First-principles data

[r2SCAN+rVV10] spinel Co2VO4: mean atomic volume = 10.1 Å^3/atom
[r²SCAN] rhombohedral Li3Ti4F18 [R-3, rhombohedral]: mean atomic volume = 16.5 Å^3/atom
[r²SCAN] hexagonal Rb2Zr2O5 [P-6m2, hexagonal]: mean atomic volume = 19.9 Å^3/atom
[PBE] tetragonal Ba3SeCl4 [I4/mcm, tetragonal]: mean atomic volume = 31.1 Å^3/atom
[r2SCAN+U+rVV10] NaMnTiBr6 [P312]: mean atomic volume = 27.8 Å^3/atom
[r²SCAN] cubic RbMoO3 [Fd-3m, cubic], nonmagnetic calculation: mean atomic volume = 14.8 Å^3/atom
[r2SCAN+rVV10] triclinic AtIBr [P-1, triclinic]: mean atomic volume = 44.0 Å^3/atom
[r²SCAN] tetragonal TiTaCu [P4/nmm, tetragonal]: mean atomic volume = 15.5 Å^3/atom
[r²SCAN] rhombohedral Cs2BaW2O8 [R-3m, rhombohedral]: mean atomic volume = 20.0 Å^3/atom
[r²SCAN] cubic perovskite barium plutonate: mean atomic volume = 17.0 Å^3/atom [experiment: BaPuO3 (Pnma): volume 16.84 Å³/atom (diffraction)]
[PBE] orthorhombic RuGa2 [Fddd, orthorhombic]: mean atomic volume = 14.4 Å^3/atom
[PBE] LiPdGa2 [Fm-3m]: mean atomic volume = 14.8 Å^3/atom [experiment: volume 13.87 Å³/atom (diffraction)]
[r2SCAN+U] orthorhombic MgNiGeO4 [Imma, orthorhombic]: mean atomic volume = 10.3 Å^3/atom
[r2SCAN+rVV10] BaH3BO4 [R3]: mean atomic volume = 10.2 Å^3/atom
[r2SCAN+rVV10] tetragonal ordered Ta3.5Nb0.5S [P4/nmm, tetragonal]: mean atomic volume = 17.4 Å^3/atom
[r2SCAN+U] monoclinic ordered W0.5Mo0.5O3 [P21/c, monoclinic]: mean atomic volume = 13.3 Å^3/atom